Simulation summary

crystal & space group & functional & result & expt. \\
\hline
Co$_5$FeGa$_2$ & P4/mmm & Meep, on r2SCAN & wire-grid polarizer extinction ratio at 365 nm 22.5 dB; wire-grid polarizer transmittance at 365 nm 65 % & - \\
B2 HfRu & Pm-3m & r²SCAN & r2SCAN resistivity of a square wire of width 8 nm at room temperature 36.8 μΩ cm & - \\
In2ZrSe3 & P21/m & r2SCAN+rVV10 & G-modulus 12 GPa; Young's modulus E 30 GPa & - \\
Fe$_6$Ge$_6$Yb & P6/mmm & r²SCAN & G-modulus 83 GPa; Young's modulus E 205 GPa & - \\
Ba$_7$In$_3$O$_2$ & Cmmm & Meep, on r2SCAN & wire-grid polarizer extinction ratio at 193 nm 2.7 dB; wire-grid polarizer transmittance at 193 nm 16 % & - \\
O$_2$Si & I$\bar{4}$2d & r²SCAN & volume 14.9 A^3/atom & O2Si (P3221): volume = 12.56 Å³/atom (298 K, diffraction) \\
Mg$_{24}$Tb$_5$ & I$\bar{4}$3m & r²SCAN & volume 24.5 A^3/atom & - \\
La(IO3)3 & Cc & r²SCAN & volume 15.6 A^3/atom & volume = 15.50 Å³/atom (293 K, diffraction) \\
monoclinic O$_6$WY$_2$ & - & Boltzmann equation in r2SCAN & proportion of κ$_L$ due to wave-like phonon tunnelling at room temperature (Boltzmann equation, r2SCAN) 11.27 %; maximum-to-minimum directional phonon thermal conductivity ratio at room temperature from the r²SCAN functional 1.39; lowest directional κ$_L$ at room temperature (r2SCAN) 4.10 W/m-K; mean phonon Γ/ω (r2SCAN, 300 K) 1.9 %; κ$_l$,avg (300 K, phonon BTE, r2SCAN) 4.73 W/m-K & - \\
InScTe$_3$ & Cmc2$_1$ & HSE06 & computed band gap 1.16 eV & - \\
InSbTe3 & R3m & HSE06 & computed band gap 0.31 eV & - \\
Aurivillius-phase SrBi2Ta2O9 & Cmc21 & HSE06, of the electrons alone, at long wavelengths & index of refraction 2.190; birefringence δ 0.025 & SrBi2Ta2O9 (Cmc21): refractive index = 2.25 (film, at 1064 nm) \\